Simulation summary

r²SCAN gives nitratine (NNaO3) (at 2.5 GPa) (remark: doubtful) a direction-averaged hole mass mh (harmonic mean) of 6.522 m₀.
DFT-LDA gives ordered Sc0.5Al0.5N [P4/mmm] a direction-averaged hole mass mh (harmonic mean) of 0.287 m₀.
GGA-PBE gives ordered Cd0.75Hg0.25S [P-4m2] a direction-averaged hole mass mh (harmonic mean) of 0.198 m₀.
non-SCC DFTB+LJ (tight binding) predicts that BN [P-6m2] (-1.5% biaxial strain in the (0001) plane) (remark: doubtful) has a direction-averaged hole mass mh (harmonic mean) of 0.910 m₀.
PW91 gives wurtzite AlN [P6_3mc] (-0.75% biaxial strain in the (0001) plane) a direction-averaged hole mass mh (harmonic mean) of 0.674 m₀.
GGA-PBEsol predicts that CuInO2 [R-3m] (on the lattice of CuRhO2) (remark: doubtful) has a direction-averaged hole mass mh (harmonic mean) of 1.831 m₀.
PBEsol+D3 gives defect chalcopyrite CdGa2Se4 a direction-averaged hole mass mh (harmonic mean) of 0.286 m₀.
In the lab, PbS (Fm-3m) shows a hole mass of 0.1 m_e (approximate). GGA-PBEsol gives rock-salt PbS (remark: doubtful: the gap is so narrow that the bands may be inverted) a direction-averaged hole mass mh (harmonic mean) of 0.099 m₀.
Measurements on InP (F-43m) find a hole mass of 0.6 m_e (zincblende). GGA-PBE predicts that zinc-blende InP [F-43m] has a direction-averaged hole mass mh (harmonic mean) of 0.127 m₀.
PBE+D3(BJ) predicts that 2H-S2Sn [P-3m1] (+2% biaxial strain in the (0001) plane) has a direction-averaged hole mass mh (harmonic mean) of 0.415 m₀, a GH of 22.14 GPa, a Hill-averaged Young's modulus of 54.13 GPa, a C11 of 111.2 GPa and a C12 of 28.16 GPa.
As measured, CdTe (F-43m) has a hole mass of 0.72 mₑ (of the heavy hole). AM05+SOC predicts that cubic CdTe has a direction-averaged hole mass mh (harmonic mean) of 0.090 m₀.
When GaP (F-43m) is measured, the hole mass is 0.67 m_e (sphalerite). PBE+rVV10L predicts that zinc-blende GaP [F-43m] has a direction-averaged hole mass mh (harmonic mean) of 0.202 m₀.
As measured, CdS (P63mc) at ambient pressure has a hole mass of 0.8 m_e (300 K). PW91 predicts that hexagonal CdS (at 6 GPa) has a direction-averaged hole mass mh (harmonic mean) of 0.356 m₀.
rVV10 predicts that GaN3ScY [P3m1] (-0.75% biaxial strain in the (0001) plane) has a direction-averaged hole mass mh (harmonic mean) of 0.621 m₀.
WC predicts that layered LiCoO2 [R-3m] has a direction-averaged hole mass mh (harmonic mean) of 3.740 m₀.
optB88-vdW gives C2HfSi [R3m] (+1% uniaxial strain along [0001]) (remark: doubtful) a direction-averaged hole mass mh (harmonic mean) of 1.240 m₀.